First-principles data

Mg3Hg4S5Se2 [R3m]
functional: GGA-PBEsol
remark: doubtful
lattice thermal conductivity along the c axis at 300 K: 0.977 W/(m K)

As2 Ba1 Mg2 [No. 139]
functional: GGA-PBEsol
remark: doubtful
lattice thermal conductivity along the c axis at 300 K: 1.468 W/(m K)

Mg3 S4 Se2 Zn3 [No. 156]
functional: GGA-PBEsol
remark: doubtful
lattice thermal conductivity along the c axis at 300 K: 4.921 W/(m K)

Hg1 S3 Se1 Zn3 [No. 156]
functional: r2SCAN meta-GGA
remark: doubtful
lattice thermal conductivity along the c axis at 300 K: 1.326 W/(m K)

Cd4 Hg1 Se5 [No. 160]
functional: GGA-PBEsol
remark: doubtful: two programs disagree under PBEsol
lattice thermal conductivity along the c axis at 300 K: 1.514 W/(m K)

In5 P3 Sb2 [No. 160]
functional: GGA-PBEsol
remark: doubtful
lattice thermal conductivity along the c axis at 300 K: 6.228 W/(m K)

strontium metatantalate [No. 123]
functional: r2SCAN meta-GGA
remark: doubtful: two programs disagree under PBEsol
lattice thermal conductivity along the c axis at 300 K: 5.813 W/(m K)

C5 Si4 Ti1 [No. 156]
functional: r2SCAN meta-GGA
remark: doubtful
lattice thermal conductivity along the c axis at 300 K: 40.24 W/(m K)

Mg1 Te3 Zn2 [No. 115]
functional: r2SCAN meta-GGA
remark: doubtful: two programs disagree under PBEsol
lattice thermal conductivity along the c axis at 300 K: 8.476 W/(m K)

LiInS2 [R3m]
functional: r2SCAN meta-GGA
remark: doubtful
lattice thermal conductivity along the c axis at 300 K: 4.587 W/(m K)
experimental value: LiInS2 (Pna21): thermal conductivity = 7.6 W/(m K) (along c, 300 K)

Cd1 Mg2 S4 Zn1 [No. 160]
functional: GGA-PBEsol
remark: doubtful
lattice thermal conductivity along the c axis at 300 K: 1.253 W/(m K)

C5 Si4 Sn1 [No. 156]
functional: r2SCAN meta-GGA
remark: doubtful
lattice thermal conductivity along the c axis at 300 K: 58.25 W/(m K)